[PBEsol] Li2YScS4 in No. 10: hole eff. mass (directional harmonic avg.) = 0.702 mₑ, modulus of rigidity (Hill average) = 36.76 GPa, Young's modulus (Voigt–Reuss–Hill average) = 90.69 GPa, νH = 0.234, longitudinal wave velocity of the polycrystalline aggregate = 5.844 km s⁻¹
[SevenNet-0 (machine-learned potential)] KHF2 in No. 194, keeping the TlHF2 lattice: elastic constant C44 = 4.86 GPa, νH = 0.222, longitudinal wave velocity of the polycrystalline aggregate = 3.505 km s⁻¹, vt (polycrystal) = 2.096 km s⁻¹, ΘD (elastic) = 254.5 K
[LAK] Ti2CrRuN4 in P-6m2 (remark: doubtful: it includes the strain energy of another functional's geometry): E_f = -0.59 eV per atom
[PBEsol] Mg2Be4Se3Te3 in P3m1: computed direct band gap = 1.139 eV
[mBEEF] Hf2InN in No. 194: E_f = -1.10 eV per atom
[PBEsol+D3(BJ)] RbLiGeF6 in No. 149: V/N = 15.1 Å³ per atom
[HSE06] Hf3Cu in No. 123: DOS within ~0.2 eV of EF = 0.573 states/eV per atom, average band velocity magnitude at EF = 3.016 10⁵ m/s, modulus of rigidity (Hill average) = 58.09 GPa, Young's modulus (Voigt–Reuss–Hill average) = 148.8 GPa, νH = 0.280, longitudinal wave velocity of the polycrystalline aggregate = 3.905 km s⁻¹
[PET-OMat-S (machine-learned potential)] MgZn6Te7 in R3m: V/N = 30.2 Å³ per atom
[r2SCAN] LiTa3O8 in No. 14: V/N = 11.4 Å³ per atom [experiment: LiTa3O8 (C2/c): volume = 11.41 Å³/atom (diffraction)]
[PBEsol] LiTiPb2O6 in No. 146, -3% [1-100] uniaxial strain: DOS within ~0.2 eV of EF = 0.283 states/eV per atom, strain energy = 5.216 meV per atom, σ_uniaxial (tensile > 0) = -4.201 GPa
[mBEEF] Hf2NbMo3 in No. 166: V/N = 17.9 Å³ per atom
[MS-PBEl] MgTi3C in Pm-3m: V/N = 15.5 Å³ per atom
[HSE06] K2SiH6 in Fm-3m: volumetric mass density = 1.566 g cm⁻³, average nearest-neighbor distance = 1.866 Å, unit-cell parameter a = 7.810 Å, mean bond length between the K site and its 12 nearest neighbours = 2.783 Å [experiment: a = 7.843 Å (powder X-ray diffraction)]
[RPA@r2SCAN] TiPtAl2 in P4/mmm: E_f = -0.71 eV per atom
[HSE06] SnTe3 in No. 129: DOS within ~0.2 eV of EF = 0.382 states/eV per atom, modulus of rigidity (Hill average) = 14.34 GPa, Young's modulus (Voigt–Reuss–Hill average) = 38.90 GPa, elastic constant C11 = 83.37 GPa, elastic constant C12 = 60.82 GPa, elastic constant C13 = 25.08 GPa
[HSE06] PdNi3GeSi3 in No. 146: DOS within ~0.2 eV of EF = 0.223 states/eV per atom